DFT results

[HSE06@PBE] ordered MgS₀.₅Se₀.₅ in #123, (110)-oriented surface, 13.3 Å slab: valence band maximum below the vacuum level = 6.02 eV
[GGA-PBEsol] RuCoNiCu in #119, (100)-oriented surface, 3.6 Å slab: valence band maximum below the vacuum level = 4.85 eV
[GGA-PBEsol] Cd5HgS6 in P3m1, neutral S vacancy (site 2 of 6), 36-atom cell: theoretical widest DOS gap near the Fermi level EF = 0.835 eV, theoretical occupied-unoccupied gap = 0.835 eV
[SCAN] Pt in Fm-3m: mean atomic volume = 14.8 A^3/atom [experiment: volume = 15.09 Å³/atom (diffraction)]
[r²SCAN] SnSi₂Ge₃ in #156, neutral antisite silicon on the germanium sublattice (Si(Ge)) (next to 3 Si and 1 Sn), 24-atom simulation cell, with respect to the elemental phases: formation enthalpy = 0.12 eV
[r2SCAN+D3(BJ)-ATM] bcc Mo: DOS near EF (about ±0.4 eV) = 0.608 states/eV per atom
[HSE06@PBE] SiO2 in P21, (100) surface, 4.4 Å film: valence band maximum below the vacuum level = 9.73 eV [experiment: SiO2 (amorphous): ionisation energy = 9.4 eV]
[GGA-PBEsol] ordered InP₀.₆As₀.₄ in #160, (112̄0)-oriented surface, 6.3 Å slab: average nearest-neighbor distance = 2.560 angstrom, z_max − z_min of the slab's atomic positions = 4.862 angstrom, minimum interatomic distance = 2.512 angstrom
[GGA-PBEsol] tetragonal LiInO₂, (001)-oriented surface, 7.0 Å slab: EA = 4.42 eV
[SevenNet-l3i5 (machine-learned potential)] WSeTe in #186 (remark: doubtful: it includes the strain energy of another functional's geometry): heat of formation = -0.30 eV per atom
[GGA-PBEsol] TiO₂-B, (001)-oriented surface, 18.8 Å slab: theoretical lowest direct bandgap = 2.847 eV [experiment: bulk TiO2 (anatase, I41/amd): smallest direct gap = 3.5 eV]
[DFT-LDA] BiSbTe₂ in #156, neutral antisite tellurium on the antimony sublattice (Te(Sb)) (site 3 of 3), 36-atom host supercell: theoretical occupied-unoccupied gap = 0.000 eV
[DFT-LDA] BiSeI in Pnma, (010) surface, 4.2 Å film: EA = 4.47 eV [experiment: BiSeI (Pnma): electron affinity = 4.1 eV (film, UPS ionisation energy minus the measured optical gap)]
[PBE+D3(BJ)] Ag₃Cu₅O₄ in #10, neutral silver vacancy (V(Ag)) (site 2 of 3), 24-atom host supercell: theoretical widest DOS gap near the Fermi level EF = 0.498 eV, theoretical occupied-unoccupied gap = 0.000 eV
[GGA-PBE] Nb₄FeSi in #124, substitutional tin on the silicon site (Sn(Si)), on 1 of 4 sublattice sites: cell length a = 6.216 angstrom, cell length c = 5.151 angstrom, average distance from the dopant site to its 10 nearest neighbors = 2.788 angstrom, ΔV/V (per-atom volumes) = 2.867 %
[HSE06@PBE] PbSnO₂ in #99, sheet, 1-layer-thick film (remark: doubtful): EA = 2.88 eV
[GGA-PBEsol] rutile VO2 in P42/mnm, (100) surface, 11.3 Å film: WF = 5.79 eV [experiment: VO2 (P21/c): work function = 4.81 eV]
[GGA-PBEsol] OsRuAl₄ in #12 (remark: doubtful: the gap is so narrow that the bands may be crossed or inverted): theoretical lowest direct bandgap = 0.406 eV
[GGA-PBEsol] C49 ZrSi₂, neutral boron interstitial (Bᵢ), supercell size: 30 atoms, chemical potential limit: Si-rich: formation enthalpy = 2.45 eV
[WC] CsSrBr₃ in #62, (001)-oriented surface, 4.0 Å slab (remark: doubtful: it includes the strain energy of another functional's geometry): surface energy per unit area = 0.26 J/m^2
[GGA-PBE] RbAlO₂ in #33, (100)-oriented surface, 8.5 Å slab: EA = 0.81 eV
[LDA (VWN)] InBr in Cmcm, sheet, 1 layer: theoretical band gap = 2.42 eV [experiment: bulk InBr (Cmcm): band gap = 2.13 eV (single crystal, 2 K, wavelength-modulated absorption)]
[GGA-PBEsol] ordered RuGe₀.₂₅Si₀.₇₅ in #146, neutral antisite germanium on the silicon sublattice (Ge(Si)), 32-atom simulation cell, with respect to the elemental phases: formation enthalpy = 0.81 eV
[WC] hcp Cd in P63/mmc, (10-10) surface, 7.6 Å film (remark: doubtful: it includes the strain energy of another functional's geometry): surface energy per unit area = 0.51 J/m^2 [experiment: Cd (phase not stated): mean surface energy = 0.67 J/m² (573 K)]